{"compound": "CrSiTe3 (chromium silicon tritelluride)", "space_group": "R-3, #148", "system": "Si_{i}^{×} defect, simulation box of 30 atoms", "method": "LDA", "total spin magnetic moment of the cell [Bohr magnetons]": 17.91, "largest local spin magnetic moment μ_spin [Bohr magnetons]": 3.505}
{"compound": "NaBiS2 (sodium bismuth disulfide)", "space_group": "R-3m, #166", "system": "(11-20) facet, film thickness 6.0 Å", "method": "LDA", "electron affinity (EA) [eV]": 4.28}
{"compound": "zinc-blende gallium mononitride", "space_group": "F-43m, #216", "system": "(110) facet, film thickness 6.4 Å", "method": "MS2", "electron affinity (EA) [eV]": 4.10, "observed": "GaN (P63mc): electron affinity 4 eV"}
{"compound": "TaSiC2", "space_group": "R3m", "system": "neutral Li interstitial, 28-atom cell", "method": "optB88-vdW", "density of electronic states g(E) within roughly 0.4 eV on either side of the Fermi level [states/eV per atom]": 0.296}
{"compound": "TaAl12", "system": "(001) film, about 8 Å thick, with In for the outermost Al", "method": "HSE06", "calculated band gap [eV]": 0.00}
{"compound": "Hf2SrBaO6", "space_group": "Cmmm, #65", "method": "PBE", "ω_max(Γ) of the simulation cell [cm⁻¹]": 775.9}
{"compound": "SnPb3O4", "space_group": "Pm, #6", "system": "atomically thin sheet, 2-layer", "method": "rev-vdW-DF2", "avg. NN distance r_NN [Å]": 2.212, "out-of-plane distance between the outermost atoms [Å]": 8.749, "average interlayer spacing [Å]": 5.976}
{"compound": "MgGeO3 (magnesium metagermanate)", "space_group": "C2/m, #12", "system": "(100) facet, film thickness 18.5 Å", "method": "PBE", "remark": "doubtful: it includes the strain energy of another functional's geometry", "E_surf [J m⁻²]": 0.21}
{"compound": "Al4GaYN6", "space_group": "Cm, #8", "system": "V_{N}^{×} defect (site 1 of 6), simulation box of 36 atoms", "method": "PBEsol", "average outward movement of the atoms coordinating the defect site [Å]": -0.110, "max. displacement of host atoms [Å]": 0.166}
{"compound": "ScHO2", "space_group": "Cmc21, #36", "method": "rev-vdW-DF2", "V/N [A^3/atom]": 10.6}
{"compound": "Sb2Se3 (diantimony triselenide)", "space_group": "Pnma, #62", "method": "PBE+rVV10L", "calculated minimum direct band gap [eV]": 0.790, "observed": "smallest direct gap 1.22 eV"}
{"compound": "tetragonal PdBi2", "system": "Sb_{Bi} defect, -1.2% (001) epitaxial strain, dopant fraction 1/18", "method": "PBE+D3(BJ)", "ΔE_sub [eV]": 0.00}
{"compound": "A-type lutetium sesquioxide", "space_group": "P-3m1, #164", "system": "(10-11) facet, film thickness 8.1 Å", "method": "PBEsol", "calculated band gap [eV]": 3.36, "observed": "bulk Lu2O3 (Ia-3): band gap 5.5 eV (optical edge)"}
{"compound": "4H-carborundum", "system": "(10-10) facet, H-passivated thin film, t = 10.7 Å", "method": "PBE", "ionisation energy [eV]": 5.00}
{"compound": "Ta3BaO6", "space_group": "Cm, #8", "system": "V_{O}^{×} defect, supercell size: 30 atoms, reference: pure elements", "method": "PBE", "remark": "doubtful: it includes the strain energy of another functional's geometry", "energy of formation [eV]": 5.21}
{"compound": "InTe (indium(II) telluride)", "space_group": "I4/mmm, #139", "system": "+1% biaxial strain in the (001) plane", "method": "LDA", "unit cell dimension a [Å]": 4.341, "cell length c [Å]": 6.073}